When CdPbSSe [R3m] is calculated with HSE06@PBE, the calculated widest gap near the Fermi level is 1.049 eV and the calculated gap between filled and empty levels is 1.049 eV.
When a (10-10) slab of anti-CdI2-type Ti2O [P-3m1] (slab thickness = 15.5 Å) is calculated with DFT (PBEsol), the density of states within about 0.2 eV of the Fermi level is 0.938 states/eV per atom.
We ran HSE06@PBE on a (100) slab of TlSe-type TlInS2 (slab thickness = 15.5 Å) and found that its calculated smallest direct gap is 1.611 eV. In the lab, bulk TlInS2 (layered, C2/c) shows a smallest direct gap of 2.58 eV (10 K, absorption and reflection spectroscopy).
We ran DFT (PBEsol) on Hf2SnSiO8 [I-4m2] and found that its lattice constant a is 6.703 Å and its lattice constant c is 6.365 Å.
We ran DFT (PBEsol) on Mg on the Al site in zincblende AlP [F-43m] (substituted fraction x = 1/16) and found that its lattice constant a is 5.487 Å, its mean distance from the doped site to its 4 nearest neighbours is 2.491 Å and its change in volume per atom is 1.019 %.
We ran DFT (PBE) on a (110) slab of HfNiSi (thickness ≈ 10 Å, indices referred to the ordered cell, Pd substituted for the outermost Hf) and found that its density of states within about 0.2 eV of the Fermi level is 0.721 states/eV per atom.
We ran SevenNet-l3i5 (machine-learned potential) on LiBeIrCu [F-43m] and found that its lowest optical phonon at the zone centre (negative if imaginary) is 151.0 cm⁻¹.
When a (10-10) slab of Mg2PtSi [P6_3/mmc] (slab thickness = 7.4 Å) is calculated with DFT (PBE) (remark: doubtful: it includes the strain energy of another functional's geometry), the surface energy is 1.42 J/m2.